Calculated properties

DFT (PBEsol) run on Zn2CdS2Se [Cmc21] finished: volume = 21.9 Å³ per atom
DFT (r2SCAN) run on SrAg2SiS4 [I222] finished: volume = 22.0 Å³ per atom
SevenNet-l3i5 (machine-learned potential) run on SrHfP2O8 [P-3] finished: volume = 14.4 Å³ per atom
hybrid DFT (HSE06) run on L10 VIr, +0.5% biaxial strain in the (100) plane finished: volume = 13.5 Å³ per atom [observed: unstrained VIr (P4/mmm): volume = 13.79 Å³/atom (diffraction)]
DFT (PBEsol) run on ScSb [P63/mmc], at 1 GPa finished: volume = 24.7 Å³ per atom [observed: ScSb (Fm-3m) at ambient pressure: volume = 24.87 Å³/atom (diffraction)]
vdW-DF-cx run on MgRh5 [R32], +2.4% biaxial strain in the (0001) plane finished: volume = 14.3 Å³ per atom
hybrid DFT (HSE06) run on Ca4BiTe2Br [I4/mmm], at 1.5 GPa finished: volume = 31.1 Å³ per atom
DFT (r2SCAN) run on Cd4Hg2S4TeSe [P1] finished: volume = 27.6 Å³ per atom
r²SCAN+SOC run on Cd3Ag [Cmmm] finished: volume = 19.9 Å³ per atom
optB88-vdW run on LiSbS [P21/m] finished: volume = 24.3 Å³ per atom
PET-OMAD-S+D3(BJ) (machine-learned potential) run on InTe [R-3m] finished: volume = 32.9 Å³ per atom [observed: InTe (Fm-3m): volume = 29.22 Å³/atom (diffraction)]
r²SCAN-L run on NaAlSe2 [C2/c], -1.6% biaxial strain in the (001) plane finished: volume = 24.0 Å³ per atom